Computed values

compound, space group, system, theory, remark, calculated Eg^dir [eV], lab value
ordered Al0.75Ga0.25N, P3m1, -, HSE06@PBE, -, 4.451, "Al0.75Ga0.25N (alloy, P63mc): band gap = 5.2 eV (film, doped, 295 K, photoluminescence)"
hexagonal La2O3, P-3m1, -1.5% uniaxial strain along [1-100], LDA, -, 3.814, "La2O3 (C-form, Ia-3): optical gap = 5.6 eV (film, onset of strong absorption, UV absorption edge)"
CdZn2Te3, P3m1, -2% strain applied along the [1-100] axis, HSE06@PBE, -, 1.411, -
La5LuO9, P3m1, -, PBE0@PBE, -, 6.558, -
ordered W0.25Mo0.75Se2, P-6m2, [0001]–[11-20] shear strain: +1.5%, GFN1-xTB (tight binding), -, 1.151, -
cubic germanium telluride, -, -, r2SCAN, -, 0.173, -
SrMn2O4, C2/c, +1% strain applied along the [100] axis, PBE, -, 1.167, -
B3N2P, Cm, +2.4% strain applied along the [010] axis, LDA, -, 1.679, -
gallium selenide, -, 2D form, PBE, -, 1.912, -
cubic lanthanum aluminate, -, +1.5% strain applied along the [110] axis, HSE06@PBE, -, 5.146, "unstrained LaAlO3 (R-3c): band gap = 5.6 eV (single crystal, optical measurement)"
GeSi5N8, Pm, +1% biaxial strain in the (001) plane, HSE06@PBE, -, 5.670, -
aluminum antimonide, F-43m, -, HSE03, -, 1.854, smallest direct gap = 2.3 eV
Cs2PbSnBr6, P4/m, on the lattice of Cs2PbSnI6, RPBE, -, 1.710, -
2H-ScCuO2, P6_3/mmc, +1.6% (0001) biaxial strain, HSE06, "doubtful: the step to a band edge, which was taken from another method's bands, may not hold here", 3.879, "unstrained ScCuO2 (3-layer polytype, R-3m): optical gap = 3.88 eV (powder, UV-vis absorption spectra)"
ZnTe, F-43m, -, AM05, -, 1.060, band gap = 2.26 eV (bulk)
InSc3O6, R3, +1% (0001) biaxial strain, PBEsol, -, 3.596, -
MgZn2O3, Imm2, at 15 GPa, HSE06@PBE, -, 3.575, "MgZn2O3 (alloy, P63mc): band gap = 3.99 eV (film, optical transmission)"
SiS2-type beryllium chloride, -, -, GW (G₀W₀@PBE), -, 9.404, -
rock-salt ZnO, Fm-3m, +1.5% biaxial strain in the (001) plane, HSE06@PBE, -, 3.252, unstrained ZnO (P63mc): band gap = 3.37 eV (300 K)
orthorhombic lanthanum yttrium oxide, Pnma, initial structure: Pnma, HSE06@PBE, -, 7.200, -
orthorhombic cesium lead bromide, -, -, PBE0@PBE, -, 4.504, -
ScYBiAlO6, R3, -, r2SCAN0, -, 4.641, -
AuScCl4, C2/m, at 6 GPa, PBE+D3(BJ), -, 0.854, -
MoSe2, -, "sheet, +3% biaxial strain in its plane", PBE, -, 1.185, -
lead titanate, Pm-3m, in the unit cell of PbSnO3, r2SCANh, -, 2.717, -
lead magnesium niobate, P-3m1, -, PBE, -, 2.646, "Pb3MgNb2O9 (alloy, Pm-3m): band gap = 3.41 eV (spectroscopic ellipsometry)"
ordered CaS0.5Te0.5, P-6m2, -, HSE06+D3(BJ), -, 3.599, -
Ag3Cu3N2, P-4m2, +0.75% strain applied along the [110] axis, LDA, -, 0.603, -
berthierite (FeSb2S4), -, at 4 GPa, HSEsol, -, 1.768, -
4H-tin disulfide, -, -, r2SCANh, -, 2.289, SnS2 (P-3m1): smallest direct gap = 2.88 eV (optical measurement)
InGaSe2, -, sheet, PBEsol, -, 1.707, -
Cd3MgSe3Te, P3m1, -, r2SCAN, -, 1.176, -